Simulation summary

crystal & space group & system & functional & remark & result & experiment \\
\hline
AsPSr₂Zn & - & (100) film, around 14 Å in thickness, indices relative to the ordered structure's axes, outermost P exchanged for N & HSE12+SOC & - & electron affinity χ 1.79 eV & - \\
BaLaN₅TiZr & #139 & - & r2SCAN meta-GGA & - & V/N 15.3 Å^3/atom & - \\
BaZnCl4 & Pbcn & neutral Ba vacancy, 24-atom cell & r2SCAN+D4 & - & M_tot per cell 2 μB; largest local magnetic moment (spin contribution) 0.243 μB & - \\
Ag₅Ti₂(110) surface & #139 & thickness t = 10.2 Å & GGA-PBEsol & - & D(E) averaged from about 0.2 eV below to about 0.2 eV above EF 0.718 states/eV per atom & - \\
AlB2-type yttrium diboride & - & - & DFT-LDA & - & D(E) averaged from about 0.2 eV below to about 0.2 eV above EF 0.337 states/eV per atom; mean carrier speed at the Fermi energy 5.929 10⁵ m/s & - \\
AsS2 & C2 & - & r2SCAN+D3(BJ) & - & directionally averaged hole effective mass (harmonic mean) 0.619 mₑ & - \\
zirconium ditelluride & #186 & yttrium atom occupying a zirconium lattice site, Y doping level: 12.5% & r2SCAN+D3(BJ) & - & unit-cell edge length a 4.025 Å; c-axis length 13.60 Å; avg. dopant–NN distance (6 neighbors) 3.005 Å; volume change per atom 0.984 % & - \\
Cd5SSe3Te & R3m & - & GGA-PBEsol & - & elastic tensor component C44 13.00 GPa; Voigt-Reuss-Hill Poisson ratio ν_VRH 0.365; longitudinal sound velocity vl (polycrystalline) 3.558 km/s; polycrystalline transverse sound velocity 1.642 km/s; Debye temperature derived from elastic moduli 180.3 K & - \\
ZrMoCN & P3 & Sn substituting for Zr (3-fold site), 1 in 9 & PET-OMat-S (machine-learned potential) & - & ΔE_sub 3.28 eV & - \\
VP2O7 & P21 & Cr substituting for V, 1 in 4 & GGA-PBEsol & - & ΔE_sub 1.29 eV & - \\
Ta2Ge & Pnma & (100) surface, 10.2 Å film & r2SCAN+SOC & - & workfunction 3.66 eV & - \\
Zr2AgIn & I4/mmm & Ga substituting for In, 1 in 8 & PET-OMat-S (machine-learned potential) & - & ΔE_sub -0.34 eV & - \\
CoV₈(110) surface & #139 & thickness t = 12.3 Å & HSE06 hybrid DFT & - & computed bandgap 0.00 eV & - \\
NOZr₆ & #155 & - & DFT-LDA & - & D(E) averaged from about 0.4 eV below to about 0.4 eV above EF 0.754 states/eV per atom & - \\
Bi₂RhY & #129 & neutral rhodium monovacancy, 32-site supercell, all Δμ = 0 relative to the elemental phases & DFT-LDA & doubtful: it includes the strain energy of another functional's geometry & formation enthalpy 0.31 eV & - \\
Pb₂SSe(101) surface & #141 & thickness t = 10.7 Å & EV93 & - & computed smallest valence-to-conduction band gap at the same k-point 1.485 eV & bulk PbS0.5Se0.5 (alloy, Fm-3m): band gap = 0.33 eV (300 K) \\